Simulation summary

Sr in Fm-3m | r²SCAN+D4 | bulk modulus 13 GPa; vs experimental value: bulk modulus = 12.1 GPa (isothermal, piston-cylinder compression)
ZrSeTe in #187, +2% uniaxial deformation along [11-20], cell otherwise fixed | PBE+D3(BJ) | energy relative to the unstrained cell 2.384 meV/atom | uniaxial stress, positive in tension 1.586 GPa
MnPdNi2 in #139 | PBE | net moment 1.26 μB/atom
Bi2Sb2S3Te3 in Cm | PBE+D3(BJ) (remark: doubtful: the gap is so narrow that the bands may be crossed or inverted) | theoretical band gap 0.09 eV
SiGe5N8 in #6, -0.75% strain applied along the [001] axis | PBEsol (remark: without LO-TO splitting) | top optical phonon 942 cm-1
Hf3Ti3C4 in P3m1 | PBEsol | energy of formation -0.75 eV/atom
WZ AlAs | GW (G₀W₀@PBEsol) (remark: doubtful: the k-points may have missed a band edge, or a crossing of bands) | theoretical band gap 2.33 eV; vs experimental value: AlAs (cubic, F-43m): band gap = 2.16 eV (indirect)
V3RuCo2Si3 in Imm2, +2.4% biaxial strain in the (001) plane, other dimensions held | PBEsol | theoretical band gap 0.00 eV
NiAs in #216 | SevenNet-l3i5 (machine-learned potential) | energy of formation -0.02 eV/atom; vs experimental value: NiAs (hexagonal, P63/mmc): formation enthalpy = -72 kJ/mol (298 K)
InGaO3 in #155, -1.5% biaxial strain parallel to (11-20), zero out-of-plane strain | optB88-vdW (remark: doubtful) | hole mass (harmonic mean over directions) 2.415 m_e
hexagonal CdTe in #186 | HSE06 | theoretical smallest direct gap 1.699 eV; vs experimental value: CdTe (P63mc): band gap = 1.47 eV (film, UV-Vis absorption)
Ag2GaFeTe4 in I-4 | LDA | net moment 0.41 μB/atom
ScAlGa2O6 in #146 | LDA | volume 9.7 Å³/atom
ZrMo2IrSi4 in #6 | LDA | density of states within about 0.2 eV of the Fermi level 0.752 states/eV per atom | spin polarisation near the Fermi level -2.57 % | largest spin moment on one atom 0.307 μB
YScSi2O7 in #5, +1.2% (001) biaxial strain | HSE03 | theoretical smallest direct gap 6.365 eV
VGa3 in #223, under an applied pressure of 15 GPa | MACE-MPA-0 (machine-learned potential) (remark: not the ground state) | volume 13.9 Å³/atom